First-principles data

Calculations on C$_{8}$H$_{7}$ClO$_{2}$ (P2$_{1}$/c) with r²SCAN+rVV10 yield an atomic volume of 10.3 Å^3/atom. Calculations on filled skutterudite Ru$_{4}$LaSb$_{12}$ with r²SCAN yield an atomic volume of 23.9 Å^3/atom. Calculations on Al$_{5}$Cu$_{3}$Sr (Cmcm) with r²SCAN yield an atomic volume of 17.7 Å^3/atom. Calculations on Na2BeGeS4 (I-4) with r²SCAN yield an atomic volume of 20.7 Å^3/atom. With r²SCAN+U, we obtain for Li6CoFe(CO3)2(PO4)2 (Pm) an atomic volume of 10.1 Å^3/atom. Calculations on SnIn$_{2}$S$_{4}$ (Pnma) with r²SCAN yield an atomic volume of 23.3 Å^3/atom. With r²SCAN, we obtain for InTl$_{4}$F$_{5}$ (I4) an atomic volume of 20.5 Å^3/atom. With r²SCAN, we obtain for Zr4TaN4 (I4/m) an atomic volume of 12.9 Å^3/atom. With r²SCAN+rVV10, we obtain for La$_{2}$Sb (P4/nmm) an atomic volume of 32.9 Å^3/atom. Measurements on La2Sb (I4/mmm) find a volume of 32.32 Å³/atom (diffraction). With r²SCAN, we obtain for In$_{5}$Ti$_{3}$ (Pmmm) an atomic volume of 20.1 Å^3/atom. With r²SCAN, we obtain for KPuO$_{5}$P (C2/c) an atomic volume of 15.3 Å^3/atom. With r²SCAN, we obtain for Ba6Sr23 (Fm-3m) an atomic volume of 62.3 Å^3/atom. Calculations on C$_{15}$H$_{9}$NO$_{3}$ (P$\bar{1}$) with r²SCAN+rVV10 yield an atomic volume of 9.2 Å^3/atom. With r²SCAN+rVV10, we obtain for Fr$_{2}$SeBr$_{4}$ (I4/mmm) an atomic volume of 43.2 Å^3/atom. With r²SCAN+rVV10, we obtain for RhSrSb (P2$_{1}$/c) an atomic volume of 25.6 Å^3/atom. With r²SCAN, we obtain for NiCaSi$_{2}$ (P6$_{3}$/mmc) an atomic volume of 17.2 Å^3/atom. Calculations on Cr$_{2}$Zr (Cmcm) with r²SCAN yield an atomic volume of 16.6 Å^3/atom. When Cr2Zr (Fd-3m) is measured, the volume is 15.65 Å³/atom (diffraction). Calculations on V3C2 (P21/m) with r²SCAN yield an atomic volume of 10.2 Å^3/atom. Calculations on Li$_{6}$NBr$_{3}$ (P2$_{1}$/c) with r²SCAN yield an atomic volume of 17.7 Å^3/atom. In experiments on Li6NBr3 (Fm-3m), the volume is 17.59 Å³/atom (diffraction). With r²SCAN+U+rVV10, we obtain for MnAgRb$_{2}$Br$_{5}$ (Cmc2$_{1}$) an atomic volume of 31.0 Å^3/atom. With r²SCAN, we obtain for Bi$_{3}$O$_{4}$F (R$\bar{3}$m) an atomic volume of 15.7 Å^3/atom. Calculations on AgMg$_{5}$Sc$_{6}$ (Cmmm) with r²SCAN yield an atomic volume of 22.6 Å^3/atom. Calculations on Sn$_{3}$InPt$_{2}$Ca$_{2}$ (Cm) with r²SCAN yield an atomic volume of 22.8 Å^3/atom. Calculations on PbV$_{2}$O$_{10}$P$_{2}$ (P2$_{1}$/c) with r²SCAN+U yield an atomic volume of 12.6 Å^3/atom. As measured, PbV2O10P2 (P21/c) has a volume of 12.56 Å³/atom (diffraction).